Crystal; Symmetry; Case; lab value; Functional; Mean atomic volume [Å3/atom]
HfZrNi₂Cu₂Al₂; P3m1, No. 156; SL with (m, n) = (1, 1); -; HSE06; 14.9
Ta₂Rh₂Cu₂Ni₃Pt₃; R3m, No. 160; SL with (m, n) = (1, 1); -; HSE06; 13.9
intermetallic RhCo₄; I4/m, No. 87; -; -; MACE-MPA-0 (machine-learned potential); 11.8
delafossite CuScO2; R-3m; -; volume = 12.75 Å³/atom (diffraction); r2SCAN; 12.8
intermetallic SrCaPd₂Ga; C2, No. 5; SL with (m, n) = (1, 1); -; PBEsol; 22.4
bcc Mo; -; -; volume = 15.58 Å³/atom (diffraction); WC; 15.5
Ca2Mg4Se3S3; P2/m; 1 + 1 superlattice; -; PBEsol; 20.4
ruthenium boride RuB₂; Pmmn, No. 59; -; volume = 8.97 Å³/atom (diffraction); TM; 8.9